Computed values

Crystal; Symmetry; expt.; Method; Remark; Volume [Å³ per atom]
LiAgAlGaS4; I-4; -; PET-OMAD-S+D3(BJ) (machine-learned potential); -; 19.5
BaInP; Pnma; -; SevenNet-0 (machine-learned potential); -; 31.6
CaBiO2I; I4mm; -; r²SCAN+D3(BJ); -; 21.0
UPtGa; P-62m; -; DFT-LDA; -; 18.3
Hg4Zn2Se3S3; Cm; -; Stillinger-Weber (force field); -; 24.7
SrPb2B3P3O15; C2; -; DFT (PBEsol); -; 11.8
Ba2Pt4InSn; P-3m1; -; SevenNet-0 (machine-learned potential); -; 26.0
InAl2AsSb2; Cm; -; r2SCAN meta-GGA; -; 29.1
Ag2Pt3Cu3; R-3m; -; r2SCAN meta-GGA; -; 14.5
ordered FrBr0.4I0.6; C2/m; -; DFT (PBEsol); -; 54.8
HfTeHBr; R3m; -; optPBE-vdW; -; 21.7
ZrIn3; I4/mmm; -; CHGNet 0.3.0 (machine-learned potential); -; 23.3
ordered Hf0.25Zr0.75Se2; R-3m; -; r²SCAN+D3(BJ); -; 26.1
Ta6FeRu; C2/m; -; MACE-MPA-0 (machine-learned potential); -; 16.7
NdRuAsO; P4/nmm; -; PET-OMat-S (machine-learned potential); -; 17.7
Ba4Ca4Zn3Cd; Cm; -; r2SCAN meta-GGA; -; 40.1
Sc3GaAl2N6; Cm; -; DFT (PBEsol); doubtful: it relaxed to a cell whose proportions differ from the given one's by over 8%; 12.4
Ti3ZnN; R-3m; -; r²SCAN+D3(BJ); -; 13.4
PtNi2Cu3; R-3m; -; r²SCAN+rVV10; -; 11.8
perovskite ZnGeO3; Pnma; -; rigid-ion Morse (force field); -; 9.3
Pd4MgAl3; Im-3m; -; DFT (PBEsol); -; 14.4
HfFe4Ni; F-43m; -; r2SCAN meta-GGA; -; 13.1
zircon (ZrSiO4); -; volume 10.88 Å³/atom (diffraction); SCAN+rVV10; -; 10.9
BaSiF6; Fm-3m; BaSiF6 (R-3m): volume 13.08 Å³/atom (diffraction); r²SCAN+D4; -; 19.5